- CrFeTe2(11-20) slab (space group P-3m1), 6.0 Å thick layer: PBEsol average nearest-neighbor distance ⟨d_NN⟩ 2.529 Å, film thickness (nucleus to nucleus) 4.138 Å, smallest interatomic separation 2.420 Å
- hexagonal close-packed Ru(10-10) slab, 4.7 Å thick layer: PBEsol density of electronic states g(E) within roughly 0.2 eV on either side of the Fermi level 1.435 states/eV per atom
- B2 IrAl (space group Pm-3m), (110) surface, 16.9 Å film: r²SCAN electron work function 5.06 eV
- beta-Si3N4 (space group P63/m): PBEsol E_form -1.26 eV/atom; vs measured: formation enthalpy -828 kJ/mol, or -1.226 eV/atom (powder, 298.15 K, fluorine combustion calorimetry)
- TiSnSe4 (space group P2/m), two-dimensional crystal, 2-layer slab: LDA cleavage energy E_cl 0.26 J m⁻²
- ilmenite-type MnSnO3 (space group R-3), neutral Mn self-interstitial, 40-atom supercell, referenced to the pure elements: r²SCAN (remark: doubtful: it includes the strain energy of another functional's geometry) E_f 2.47 eV
- ordered NaCl0.2Br0.8(100) slab (space group I4/mmm), 8.4 Å thick layer: PBE average nearest-neighbor distance ⟨d_NN⟩ 2.861 Å, film thickness (nucleus to nucleus) 6.591 Å, smallest interatomic separation 2.745 Å
- rhombohedral Bi(0001) slab, 3.9 Å thick layer: PBEsol+SOC (remark: doubtful: it includes the strain energy of another functional's geometry) specific surface energy 0.23 J m⁻²; vs measured: Bi (phase not stated): mean surface energy 0.55 J/m² (523 K, approximate value)
- L12 ZrIr3(111) slab, 6.9 Å thick layer: LDA specific surface energy 3.15 J m⁻²
- L10 NiFe(110) slab, 7.0 Å thick layer: PBEsol specific surface energy 2.76 J m⁻²
- CaHF (space group F-43m): HSE06@PBE calculated direct gap E_g,dir 6.561 eV
- NbMoB4 (space group P6/mmm), neutral antisite Mo on the Nb sublattice, 24-atom host supercell: PBEsol density of electronic states g(E) within roughly 0.4 eV on either side of the Fermi level 0.414 states/eV per atom
- LuTlAsCl (space group R3m), two-dimensional crystal, 2-layer slab: HSE06@PBE calculated direct gap E_g,dir 2.560 eV
- AlGaMgO4(11-20) slab (space group R3m), 6.3 Å thick layer: LDA electron affinity (EA) 3.93 eV
- ThOs2Si2 (space group I4/mmm), (100) surface, 6.3 Å film: r²SCAN specific surface energy 2.48 J m⁻²
- ordered Mg0.5Zn0.5Se(10-10) slab (space group R-3m), 4.4 Å thick layer: HSEsol ionisation energy 5.02 eV
- rutile GeO2 (space group P42/mnm), neutral Ge vacancy, 24-atom cell: PBE net spin magnetic moment per cell 3.94 μB, largest atomic spin magnetic moment 0.507 μB
- CaSc2CO2 (space group I4/mmm): PBE C33 182.3 GPa, C44 44.11 GPa
- PbSb2Te4, two-dimensional crystal: r²SCAN electron affinity (EA) 4.26 eV
- NiO (space group R-3m), neutral O vacancy, 28-atom cell, O-rich: PBEsol E_f 2.45 eV
- In5AlSb6 (space group Pmm2), neutral Sb vacancy (site 2 of 4), 24-atom cell, from the pure elements: PBEsol (remark: doubtful) E_f 2.61 eV
- ScNbSi4 (space group I4/mmm), neutral Sc-site vacancy, 24-atom supercell, referenced to the pure elements: PET-OMat-S (machine-learned potential) E_f 3.09 eV
- ordered Sc0.8In0.2N(010) slab (space group Immm), 6.8 Å thick layer: PBEsol electron affinity (EA) 3.23 eV
- cubic ZnTe(110) slab, 4.4 Å thick layer: HSE06@PBE electron affinity (EA) 2.81 eV; vs measured: ZnTe (F-43m): electron affinity 3.53 eV